First-principles data

Ba3Bi2O8 (R-3m) was studied in r2SCAN+D3(BJ), where its V/N equals 18.3 Å3/atom.
Sn₂S₃ (R3̄m) was studied in rVV10, where its V/N equals 24.0 Å3/atom. When Sn2S3 (Pnma) is measured, the volume is 23.34 Å³/atom (diffraction).
M'-LuTaO₄ was studied in DFT (LDA), where its V/N equals 11.3 Å3/atom. Experimentally, it has a volume of 11.92 Å³/atom (diffraction).
In₃AlSb₂As₂ (R3m) (ε_biax = -1.2% in the (0001) plane) was studied in MACE-MPA-0 (machine-learned potential), where its V/N equals 30.5 Å3/atom.
Within DFT (LDA), Mg₇Sn (Fm3̄m) is found to have a V/N of 21.8 Å3/atom.
ordered Mg₀.₄Cd₀.₆Se (R3̄m) was studied in optB88-vdW, where its V/N equals 23.0 Å3/atom.
infinite-layer CaCuO₂ was studied in DFT (r2SCAN), where its V/N equals 11.6 Å3/atom.
In₂Ga₂AlN₅ (Imm2) was studied in DFT (PBEsol), where its V/N equals 12.7 Å3/atom.
CaMgPt₂Al (I4̄m2) was studied in optPBE-vdW, where its V/N equals 20.0 Å3/atom.
In₃CuCl₄ (I4̄2m) was studied in DFT (PBEsol), where its V/N equals 33.9 Å3/atom.
Within vdW-DF-cx, Cd₂BeS₂Te (P3m1) is found to have a V/N of 24.2 Å3/atom.
Hf2ScN (P63/mmc) (-2.4% uniaxial strain along [11-20]) was studied in DFT (r2SCAN), where its V/N equals 17.4 Å3/atom.
TiSnO₄ (I4₁md) was studied in MACE-MPA-0+D3(BJ) (machine-learned potential), where its V/N equals 11.4 Å3/atom.
ordered CdS₀.₇₅Te₀.₂₅ (P4̄m2) was studied in vdW-DF2, where its V/N equals 30.6 Å3/atom.
α-GeTe (ε_biax = +0.5% in the (0001) plane) was studied in DFT (r2SCAN), where its V/N equals 28.1 Å3/atom. Measurements on unstrained GeTe (Fm-3m) find a volume of 27.16 Å³/atom (diffraction).
GeSi6C (P3m1) was studied in GFN1-xTB (tight binding), where its V/N equals 19.6 Å3/atom.
Within HISS, Sr₂PtAl (R3m) (-1% strain applied along the [112̄0] axis) is found to have a V/N of 34.3 Å3/atom.
Within DFT (PBEsol), MnRhBi (F-43m) is found to have a V/N of 19.5 Å3/atom.
Within hybrid DFT (HSE06), KHBr2 (R-3m) (-3.6% uniaxial strain along [1-100]) is found to have a V/N of 37.0 Å3/atom.
Within PET-OMAD-S (machine-learned potential), Pb₂Hg₂S₃Se (R3̄m) is found to have a V/N of 23.4 Å3/atom.
Within DFT (r2SCAN), Ni₃InN (Pm3̄m) is found to have a V/N of 11.3 Å3/atom.
V₅Mo (P3̄m1) (ε_biax = +2.4% in the (0001) plane) was studied in hybrid DFT (HSE06), where its V/N equals 13.7 Å3/atom.
NaCaAt₃ (P6₃/mmc) was studied in PET-MAD-S 1.6 (machine-learned potential), where its V/N equals 48.1 Å3/atom.
MgZn₄SeTe₄ (R3m) (under 2 GPa pressure) was studied in DFT (r2SCAN), where its V/N equals 27.3 Å3/atom.
LiBeZrAu (F4̄3m) was studied in revTPSS, where its V/N equals 15.2 Å3/atom.
Within hybrid DFT (HSE06), Cs2ThBr5I (I4mm) is found to have a V/N of 44.0 Å3/atom.
4H-SnS₂ (ε_biax = -1% in the (0001) plane) was studied in PET-MAD-S 1.6+D3(BJ) (machine-learned potential), where its V/N equals 22.6 Å3/atom.
BaLu2S4 (Fd-3m) was studied in DFT (LDA), where its V/N equals 27.1 Å3/atom. As measured, BaLu2S4 (Pnma) has a volume of 24.44 Å³/atom (293 K, diffraction).
Within r2SCAN+D3(BJ), In₂N (R3̄m) is found to have a V/N of 17.0 Å3/atom.
NiAlIn (F-43m) was studied in DFT (LDA), where its V/N equals 16.5 Å3/atom.
Within PET-OMAD-S (machine-learned potential), TiTaNb₂ (Fm3̄m) is found to have a V/N of 17.2 Å3/atom.
Sc₂AuIn (P4/mmm) (under 1 GPa pressure) was studied in PET-OMat-S (machine-learned potential), where its V/N equals 21.1 Å3/atom.